First-principles data

Crystal	Symmetry	Case	Functional	Remark	Conduction band minimum below the vacuum level [eV]	observed
monoclinic Ge6Si (001) surface	C2/m	9.2 Å film, hydrogen-capped	PBEsol	-	3.66	-
rhombohedral ordered InP0.2As0.8 (11-20) surface	R3m	6.4 Å film	PBEsol	-	4.58	-
trigonal In2AlSb3 (11-20) surface	P3m1	9.1 Å film	PBEsol	-	3.97	-
zinc blende gallium phosphide (110) surface	F-43m	9.6 Å film	r2SCAN	-	4.38	electron affinity = 3.74 eV ((110) face, photoemission ionisation energy less the band gap)
monoclinic ordered Ge0.5Si0.5O2 (010) surface	P2_1/c	6.6 Å film	HSE06@PBE	-	5.23	-
tetragonal bismuth oxyselenide (101) surface	I4/mmm	3.7 Å film	PBEsol	-	3.43	-
monoclinic Ge4SSeTe2 (010) surface	Cm	10.0 Å film	PBEsol	-	4.17	-
InSe	R3m	sheet, 2 layers	HSE06@PBE	-	4.32	InSe (layered, R3m): electron affinity = 4.45 eV (few layers)
w-boron nitride (11-20) surface	P6_3mc	5.1 Å film	r2SCAN	-	2.27	BN (cubic, F-43m): electron affinity = -0.3 eV
trigonal In2NP (11-20) surface	P3m1	5.7 Å film	PBEsol	-	4.62	-
ordered Cd0.5Zn0.5S	-	(11-20)-oriented slab, about 8 Å thick (on the ordered crystal's own axes)	WC	-	4.00	-
monoclinic ordered WS1.5Se0.5	Pm	2D form, 2 layers	PBE+D3(BJ)	doubtful	3.50	-
Au2O3	Fdd2	(010) surface, 6.4 Å film	PBEsol	-	6.42	-
trigonal ordered Sn0.25Si0.75 (11-20) surface	P3m1	8.1 Å film, hydrogen-capped	PBE	-	3.27	-
orthorhombic MnCrAl2O4Cl4	Fmm2	2D form, 1 layer	r2SCAN+rVV10	doubtful	6.03	-
Rh2O3(II)-type alumina (010) surface	-	9.6 Å film	optB88-vdW	-	4.20	Al2O3 (amorphous): electron affinity = 3 eV
orthorhombic strontium iodide (100) surface	Pnma	12.6 Å film	PBE	-	2.43	-
trigonal Hg2ZnS2Se (11-20) surface	P3m1	6.2 Å film	PBE	-	4.53	-
CdGeCl6	-	2D form	PBEsol	-	5.00	-
monoclinic HfMoO5 (010) surface	Cm	5.7 Å film	PBEsol	-	4.57	-
cubic aluminum nitride (110) surface	F-43m	10.9 Å film	WC	-	3.05	AlN (phase not stated): electron affinity = 1.9 eV (clean surface, approximate)
trigonal ordered In0.5Al0.5Sb (11-20) surface	P3m1	6.7 Å film	HSE06@PBE	-	4.20	-
CdI2-type magnesium bromide	-	2D form, 4 layers	r2SCAN+D3(BJ)	-	2.27	-
hexagonal ordered Si0.5Ge0.5 (0001) surface	P-6m2	6.5 Å film, hydrogen-capped	PBE	-	3.50	-